DFT results

Crystal & Space group & Method & Volume [A^3/atom] & measured \\
\hline
Ba$_8$ZrNb$_{19}$O$_{36}$ & No. 123 & r2SCAN & 13.4 & - \\
Zr$_6$AlTe$_2$ & No. 189 & PBEsol & 21.4 & - \\
LaAg2 & Imma & r2SCAN & 24.4 & - \\
HgCd4S5 & R3m & HSE06+D3 & 24.6 & - \\
Y$_2$ThIr & No. 62 & r2SCAN & 28.4 & - \\
alpha-Ta2C & P-3m1 & PBEsol & 13.6 & volume 13.77 Å³/atom (293 K, diffraction) \\
MgInPSe & No. 160 & r²SCAN+rVV10 & 25.9 & - \\
ZrB & No. 62 & r2SCAN & 13.6 & - \\